When AgIn (space group P-6m2) is calculated with PBE, the volume is 21.4 Å³/atom.

When ordered Cs2LiIn0.5Ga0.5Cl6 (space group I4/mmm) is calculated with PBEsol, the volume is 27.0 Å³/atom.

We ran PET-MAD-S 1.6 (machine-learned potential) on PdCd3 (space group Pm-3m) and found that its volume is 18.6 Å³/atom.

When NbW6 (space group Fmmm) is calculated with GFN1-xTB (tight binding), the volume is 16.8 Å³/atom.

When Cu3S2Se2Ta (space group Cmm2) is calculated with PBEsol, the volume is 20.9 Å³/atom.

When c-boron phosphide is calculated with PBEsol, the volume is 11.6 Å³/atom. When BP (F-43m) is measured, the volume is 11.77 Å³/atom (diffraction).

We ran PBEsol on LaAg (space group Pm-3m) and found that its volume is 26.4 Å³/atom. Measurements on LaAg (Pm-3m) find a volume of 26.58 Å³/atom (diffraction).

When ilmenite-type cobalt titanate is calculated with SevenNet-0 (machine-learned potential), the volume is 10.6 Å³/atom. Experiment gives CoTiO3 (R-3) a volume of 10.27 Å³/atom (diffraction).